Simulation summary

[HSE06+D3] orthorhombic TeO2 (space group #26): calculated band gap = 4.38 eV; vs measured: TeO2 (P41212): band gap 3.58 eV (powder, 295 K, diffuse reflectance)
[TM] plattnerite (PbO2), oxygen-site hydrogen, 1 of 16 replaced: calculated gap between filled and empty levels = 0.000 eV
[PBEsol] rhombohedral W2Ba3O9 (space group #167), barium-site scandium, 1 of 6 replaced: net spin moment of the cell = 1 μB, largest spin moment on one atom = 0.132 μB
[r2SCAN] Hf3Co2Ni4Si6 (space group C2/m), Zn substituting for Ni (site 1 of 2), 1 in 12: substitution energy = 1.63 eV
[rVV10] trigonal SnVS3Te (space group #156), neutral sulfur vacancy (site 1 of 3), supercell of 24 atoms (remark: doubtful: the cell, or its vacuum, may be too small for this result): density of states within about 0.4 eV of the Fermi level = 0.476 states/eV per atom, spin polarisation near the Fermi level = 23.39 %, net spin moment of the cell = 1.397 μB, largest spin moment on one atom = 1.308 μB
[r2SCAN+D3(BJ)-ATM+SOC] hexagonal IrSc6As2 (space group #189): calculated band gap = 0.00 eV
[HSE06] Cu2MoSe4 (space group I-42m): calculated widest gap near the Fermi level = 1.534 eV, calculated gap between filled and empty levels = 1.534 eV
[HSE06] monoclinic PuNa5O6 (space group #12), oxygen-site phosphorus (site 1 of 2), 1 of 18 replaced (remark: doubtful): calculated widest gap near the Fermi level = 1.712 eV